compound & space group & case & theory & result & experiment \\
\hline
monoclinic Mg$_{6}$O$_{5}$S & P2/m, no. 10 & - & DFT (LDA) & electron effective mass 0.31 m_e & - \\
ilmenite-type MgGeO3 & R-3 & +1.5% uniaxial strain along [11-20], other dimensions held & HSE06@PBE & calculated E$_{g}$ (direct) 5.907 eV & unstrained MgGeO3 (Pbca): optical gap = 5.68 eV (polycrystal, 295 K, diffuse reflectance) \\
rhombohedral ordered Al$_{0.75}$Ga$_{0.25}$As & R3m, no. 160 & - & GFN1-xTB (tight binding) & volume 22 Å³ per atom & - \\
monoclinic SbGa$_{3}$P$_{3}$As & Cm, no. 8 & - & optB88-vdW & density of states N(E) averaged over approximately E$_{F}$ ± 0.2 eV 0.080 states/eV per atom & - \\
hexagonal Hf$_{3}$Ti$_{2}$Ga$_{3}$ & P6$_{3}$/mcm, no. 193 & (0001) biaxial strain, ε = +2.4% & DFT (LDA) & strain-induced change in total energy 14.67 meV per atom; mean in-plane normal stress in the tension-positive convention 5.849 GPa & - \\
Ba2Ag2CSe & P-6m2 & - & DFT-PBE & volume 26 Å³ per atom & - \\
monoclinic Ti$_{2}$ZrMoSi$_{4}$ & Pm, no. 6 & +2.4% [100] uniaxial strain & DFT-PBE & density of states N(E) averaged over approximately E$_{F}$ ± 0.2 eV 0.553 states/eV per atom; strain-induced change in total energy 6.571 meV per atom; uniaxial stress σ (positive in tension) 5.694 GPa & - \\
tetragonal Li$_{4}$SrSe$_{2}$I$_{2}$ & P4/mmm, no. 123 & - & PET-MAD-S 1.6 (machine-learned potential) & formation energy per atom -1.6 eV per atom & - \\
LaB12Si & P4/mmm & - & DFT-PBEsol & volume 10 Å³ per atom & - \\
hexagonal ordered CaS$_{0.5}$Se$_{0.5}$ & P$\bar{6}$m2, no. 187 & - & PBE0@PBE & calculated band-gap energy 4.4 eV & - \\
rocksalt KF & - & +0.5% [111] uniaxial strain & DFT (LDA) & volume 17 Å³ per atom & unstrained KF (Fm-3m): volume = 19.11 Å³/atom (diffraction) \\
hexagonal ordered InSe$_{0.5}$S$_{0.5}$ & P$\bar{6}$m2, no. 187 & -0.5% [11$\bar{2}$0] uniaxial strain & hybrid DFT (HSE06) & calculated E$_{g}$ (direct) 1.159 eV & - \\